Formula; Space group; System; measured; Functional; Result
cubic potassium metaniobate; -; -; -; HSE06; computed band gap 2.77 eV
bismuth sesquioxide; Pn-3m, #224; -; volume 16.19 Å³/atom (diffraction); GGA-PBEsol; volume 17.2 Å³ per atom
AgCuGa2Se4; I-4; +2% biaxial strain in the (001) plane; -; GGA-PBE; "lattice constant a 5.958 Å; lattice constant c 11.06 Å; density 5.301 g/cm³; mean distance to the nearest neighbour 2.495 Å; shortest distance from Se to its first shell of neighbours 2.469 Å; longest distance from Se to its first shell of neighbours 2.654 Å"
HgZnTe2; Pmn21, #31; lattice parameters set to PbZnTe2 values; -; rev-vdW-DF2; "mean distance to the nearest neighbour 2.646 Å; mean distance from the Hg site to its 3 nearest neighbours 2.802 Å"